Simulation summary

Q: What does WC give for zinc-blende CdTe in F-43m (+3% biaxial strain in the (001) plane)?
A: The calculated electronic band gap is 0.44 eV.
Experimentally, unstrained CdTe (F-43m) has a band gap of 1.45 eV (bulk).

Q: What does GW (G0W0@PBE) give for rock-salt lithium iodide?
A: The calculated electronic band gap is 5.98 eV.
As measured, LiI (Fm-3m) has a band gap of 6.1 eV (NaCl structure).

Q: What does PBEsol give for Al2Re in P63/mmc?
A: The calculated electronic band gap is 0.00 eV.

Q: What does HSE06 give for AuCaSb in F-43m?
A: The calculated electronic band gap is 0.00 eV.

Q: What does r2SCAN give for zinc-blende gallium(III) antimonide?
A: The calculated electronic band gap is 0.39 eV.
In experiments on it, the band gap is 0.7 eV (zincblende, 300 K).

Q: What does PBE give for rock-salt lanthanum monoselenide?
A: The calculated electronic band gap is 0.00 eV.
In the lab, LaSe (Fm-3m) shows a band gap of 0 eV (NaCl type, a metal, no gap).

Q: What does HSE06@PBE give for hexagonal diamond elemental silicon (biaxially strained by +2% in the (0001) plane)?
A: The calculated electronic band gap is 0.95 eV.
When unstrained Si (4H, P63/mmc) is measured, the optical gap is 1.2 eV (single crystal).

Q: What does PBE give for rock-salt hafnium(III) nitride in Fm-3m (at 4.5 gigapascals)?
A: The calculated electronic band gap is 0.00 eV.
Experiment gives HfN (Fm-3m) at ambient pressure a band gap of 0 eV (a metal, no gap).

Task: estimate the r2SCAN+SOC result for α-diplatinum silicide (at 7.5 gigapascals).
Answer: calculated electronic band gap 0.00 eV

Q: What does rev-vdW-DF2 give for MoTa2C3 in P-3m1?
A: The calculated electronic band gap is 0.00 eV.

Task: estimate the optB86b-vdW result for Si2GeSn in Fmm2 (uniaxial strain ε = -0.5% along [010]).
Answer: calculated electronic band gap 0.00 eV

Q: What does WC+SOC give for PtRhIr2 in I4/mmm?
A: The calculated electronic band gap is 0.00 eV.

Q: What does HSE06@PBE give for rock-salt strontium monosulfide in Fm-3m?
A: The calculated electronic band gap is 3.48 eV.
When it is measured, the band gap is 4.1 eV (298 K).

Task: estimate the PBE result for ZnMgSe2 in R-3m (biaxially strained by +1% in the (0001) plane).
Answer: calculated electronic band gap 0.29 eV

Task: estimate the BLYP result for CsCl-type cobalt monoaluminide (uniaxial strain ε = +2.25% along [110]).
Answer: calculated electronic band gap 0.00 eV
Measurements on unstrained CoAl (Pm-3m) find a band gap of 0 eV (metallic, no gap).

Task: estimate the PBEsol result for CsO3Cl in R3m.
Answer: calculated electronic band gap 5.23 eV